Within r²SCAN, an ordered Mg<sub>0.5</sub>Zn<sub>0.5</sub>Se(110) slab (No. 123) (8.2 Å thick) (remark: doubtful: it includes the strain energy of another functional's geometry) is found to have a surface formation energy of 0.37 J/m2.

Within HSE06@PBE, SnPbGe<sub>2</sub>Se<sub>4</sub> (No. 6) is found to have a theoretical energy band gap of 1.12 eV.

ordered Hf<sub>0.5</sub>Zr<sub>0.5</sub> (No. 164) was studied in GGA-PBEsol (remark: doubtful), where its mean atomic volume equals 21.8 Å³ per atom.

Within PET-MAD-S 1.6 (machine-learned potential), ordered GeTe<sub>0.25</sub>Se<sub>0.75</sub> (No. 160) is found to have a second-order elastic constant C<sub>44</sub> of 27.72 GPa, a Poisson's ratio (Hill) of 0.241, a longitudinal wave speed c<sub>L</sub> in a polycrystal of 3.025 km/s, a transverse sound velocity v<sub>t</sub> of the polycrystalline aggregate of 1.766 km/s and a Debye temperature derived from elastic moduli of 198.6 K.

a PtAl<sub>4</sub>(110) slab (No. 87) (8.8 Å thick) was studied in GGA-PBE, where its vacuum work function equals 4.39 eV.

Within GGA-PBEsol, ordered GaSb<sub>0.25</sub>As<sub>0.75</sub> (No. 215) is found to have an ω<sub>max</sub>(Γ) of the simulation cell of 249.8 cm-1 and an excess enthalpy over a mechanical mixture of F-43m GaAs and F-43m GaSb of 25.09 meV per atom.

a CaCdPb(10-10) slab (No. 189) (20.0 Å thick) was studied in GGA-PBE (remark: doubtful: it includes the strain energy of another functional's geometry), where its surface formation energy equals 0.73 J/m2.

An isolated sheet of PbBrI (No. 156) (4-layer slab) was studied in LDA, where its theoretical energy band gap equals 1.85 eV.

The Pb<sub>Al</sub> defect in MoAlB (No. 15) (on 1 of 10 sublattice sites) was studied in vdW-DF-cx, where its electronic density of states near the Fermi level (within about 0.4 eV) equals 0.259 states/eV per atom.

Within GGA-PBE, ordered TiSn<sub>0.5</sub>Ge<sub>0.5</sub>O<sub>4</sub> (No. 2) (remark: doubtful: it includes the strain energy of another functional's geometry) is found to have a formation energy from the elements of -2.25 eV per atom.

orthorhombic tridymite (silicon(IV) oxide) (No. 20) was studied in Vashishta (force field), where its mean atomic volume equals 14.4 Å³ per atom. Measurements on it find a volume of 15.08 Å³/atom (diffraction).

a KSrCO<sub>3</sub>F(11-20) slab (No. 187) (10.5 Å thick) was studied in GGA-PBEsol, where its valence band maximum below the vacuum level equals 5.51 eV.

YLu<sub>3</sub>Ni<sub>4</sub>Sb<sub>4</sub> (No. 215) was studied in PET-OMat-S (machine-learned potential), where its Hill shear modulus equals 63.90 GPa, its Young's modulus E in the Hill approximation equals 155.5 GPa, its ω<sub>max</sub>(Γ) of the simulation cell equals 209.4 cm-1, its excess enthalpy over a mechanical mixture of F-43m LuNiSb and F-43m YNiSb equals 1.413 meV per atom, its Poisson's ratio (Hill) equals 0.216 and its longitudinal wave speed c<sub>L</sub> in a polycrystal equals 4.442 km/s.

Within PBE+D3(BJ), the Cl<sub>S</sub> defect in VSSe (No. 186) (on 1 of 8 sublattice sites) is found to have an energy of substitution of -0.31 eV.

Within GGA-PBEsol, a PtNiGeSi(110) slab (No. 25) (7.1 Å thick) is found to have an average nearest-neighbor distance ⟨d<sub>NN</sub>⟩ of 2.366 Å, a vertical distance between the film's topmost and bottommost nuclei of 4.997 Å and a shortest nearest-neighbor distance of 2.287 Å.

a D03 triiron silicide(110) slab (9.9 Å thick) was studied in LDA, where its vacuum work function equals 5.09 eV.

The neutral V<sub>Te</sub> defect in Mg<sub>3</sub>Cu<sub>2</sub>As<sub>2</sub>Te (No. 123) (supercell of 32 atoms) was studied in TPSS, where its electronic density of states near the Fermi level (within about 0.4 eV) equals 0.317 states/eV per atom.

Within r²SCAN, the Mo<sub>W</sub> defect (site 2 of 2) in TaW<sub>3</sub>Si<sub>8</sub> (No. 123) (on 1 of 6 sublattice sites) is found to have an a of 4.560 Å, a c lattice constant of 7.893 Å, an average distance from the dopant site to its 10 nearest neighbors of 2.634 Å and an atomic volume change ΔΩ/Ω<sub>0</sub> of -0.013 %.

The Sr<sub>Y</sub> defect in YSc<sub>2</sub>AlN<sub>4</sub> (No. 10) (on 1 of 4 sublattice sites) was studied in MACE-MPA-0 (machine-learned potential), where its energy of substitution equals 3.42 eV.

a Sc<sub>2</sub>ZnAl(110) slab (No. 225) (9.4 Å thick) was studied in LDA (VWN) (remark: doubtful), where its electronic density of states near the Fermi level (within about 0.2 eV) equals 0.915 states/eV per atom.

Within PBE+D3(BJ), the Bi<sub>Se</sub> defect in HfSeTe (No. 156) (on 1 of 9 sublattice sites) is found to have an energy of substitution of 2.46 eV.

An isolated sheet of ordered InTe<sub>0.5</sub>Se<sub>0.5</sub> (No. 8) (1-layer) was studied in HSE06@PBE, where its theoretical energy band gap equals 2.07 eV.

Within rVV10, ordered W<sub>0.5</sub>Mo<sub>0.5</sub>O<sub>3</sub> (No. 6) is found to have a Hill shear modulus of 48.60 GPa and a Young's modulus E in the Hill approximation of 116.7 GPa.

Within GGA-PBEsol, Au5Sb (R32) is found to have an a of 5.142 Å, a c lattice constant of 14.21 Å, a D<sub>calc</sub> of 16.94 g/cm3, an average nearest-neighbor distance ⟨d<sub>NN</sub>⟩ of 2.901 Å and a mean separation ⟨d⟩ between antimony and its 12 closest neighbors of 2.953 Å.